First-principles data

## tetragonal Ni$_2$RuW (space group No. 123)
DFT (PBEsol) results
lowest optical phonon frequency at Γ (imaginary shown as negative): 135.7 cm^-1
300 K lattice-scattering resistivity in the basal plane: 19.93 μΩ cm
phonon contribution to the c-axis resistivity at 300 K: 18.65 μΩ cm
total EPC strength λ: 0.313
mean free path l$_e$ of conduction electrons at 300 K: 7.826 nm

## LaZnAl (space group P-6m2)
r2SCAN meta-GGA results
calculated E$_{gap}$: 0.00 eV

## orthorhombic MnPd$_5$ (space group No. 65)
HSE06 hybrid DFT results
calculated E$_{gap}$: 0.00 eV

## monoclinic AsBiLu$_4$PSb (space group No. 10)
r2SCAN meta-GGA results
lowest optical phonon frequency at Γ (imaginary shown as negative): 61.10 cm^-1

## orthorhombic NbSi$_2$ (space group No. 63)
AM05 results
calculated E$_{gap}$: 0.00 eV
observed: NbSi2 (phase not stated): band gap 0 eV (metallic, no gap)

## trigonal Al$_3$Cu$_2$ (space group No. 164), uniaxially strained by -1% along [11$\bar{2}$0]
r2SCAN meta-GGA results
unit-cell edge length a: 4.106 Å
c-axis length: 4.996 Å
theoretical density: 4.771 g/cc
mean distance to the closest neighbouring atom: 2.456 Å
shortest Cu nearest-neighbour distance: 2.447 Å
distance from copper to the furthest atom in its first coordination sphere: 2.896 Å
observed: unstrained Al3Cu2 (P-3m1): a = 4.106, c = 5.094 Å (powder)

## cubic AgCaGaZn (space group No. 216)
MS2 results
mean atomic volume: 19.0 Å³/atom

## hexagonal Al$_2$Hf$_6$Pt (space group No. 189)
HSE06 hybrid DFT results
calculated E$_{gap}$: 0.00 eV

## Nb3Mo3AgAl (space group R3)
DFT (PBEsol) results
K$_0$: 206 GPa

## orthorhombic Ga$_2$Hf$_3$InIr$_3$Mg$_3$ (space group No. 44)
PET-OMAD-S (machine-learned potential) results
transverse acoustic velocity v$_T$ in polycrystalline form: 1.821 km/s
Debye temperature from elastic wave velocities: 239.7 K

## orthorhombic AuV$_5$ (space group No. 65)
optB88-vdW results
electronic DOS in a window of about ±0.2 eV centered on the Fermi energy: 0.962 states/eV per atom

## trigonal CCa$_2$F$_2$N$_2$ (space group No. 164)
PET-MAD-S 1.6 (machine-learned potential) results
stiffness matrix element C44: 12.04 GPa
Poisson's ratio ν$_H$ in the Hill approximation: 0.377
polycrystalline longitudinal sound velocity: 6.287 km/s
transverse acoustic velocity v$_T$ in polycrystalline form: 2.794 km/s
Debye temperature from elastic wave velocities: 387.2 K